First-principles data

Q: What does r2SCAN give for Sn₄Ru₆LaLu (P6/mmm) (at 3 gigapascals)?
A: The magnetic moment per atom is 0.27 μ_B/atom.

Q: What does LDA give for B₄N₃Sb (P6̄m2) (remark: doubtful: it includes the strain energy of another functional's geometry)?
A: The ΔHf is 1.05 eV per atom.

Task: estimate the PBE+SOC result for WGe₂ (I4/mmm) (+1% (100) biaxial strain, out-of-plane dimension fixed).
Answer: density of electronic states g(E) within roughly 0.2 eV on either side of the Fermi level 0.294 states/eV per atom and ⟨vF⟩ 4.541 10⁵ m/s

Task: estimate the LDA result for CuAu-ordered Ga₂PAs ((100)-plane biaxial strain: -1%).
Answer: cell volume per atom 20.6 A^3/atom

Task: estimate the PBEsol result for AlIn₄P₅ (Imm2) (at 2 gigapascals).
Answer: cell volume per atom 24.0 A^3/atom

Q: What does HSE06 give for Ti₂PbBaO₆ (I4mm)?
A: The calculated band-gap energy is 3.14 eV.

Q: What does r2SCAN give for CrAg₂O₄ (Cmcm)?
A: The cell volume per atom is 13.8 A^3/atom.
Measurements on CrAg2O4 (Pnma) find a volume of 13.99 Å³/atom (diffraction).

Q: What does SevenNet-0 (machine-learned potential) give for Hf3ZrS8 (P-42m)?
A: The ΔHf is -1.39 eV per atom.

Task: estimate the PBE result for cubic Sn₃Y.
Answer: ρ0λ averaged over transport directions 9.392 10⁻¹⁶ Ω m², Poisson's ratio νH in the Hill approximation 0.364, vL (polycrystal) 3.375 km/s, speed of sound (shear waves, polycrystal) 1.560 km/s and Debye characteristic temperature from elastic data 175.8 K
Experimentally, Sn3Y (Pm-3m) has a Debye temperature of 210 K (calorimetric).

Task: estimate the r2SCAN result for LaN (P63mc) (on the lattice of AcN).
Answer: mean nearest-neighbour distance 2.506 Å and La-site bond length averaged over the 4 nearest neighbours 2.542 Å

Q: What does WC give for ZnMgSeTe (Pmm2)?
A: The direction-averaged hole mass mh (harmonic mean) is 0.314 m_0.

Q: What does GFN1-xTB (tight binding) give for SnSi3C2Ge2 (Pmm2) (+2.4% biaxial strain in the (001) plane, other dimensions held)?
A: The density of electronic states g(E) within roughly 0.2 eV on either side of the Fermi level is 0.188 states/eV per atom, the ΔE vs. the undeformed cell is 15.23 meV/atom and the half-trace of the in-plane stress tensor (compression negative) is 5.642 GPa.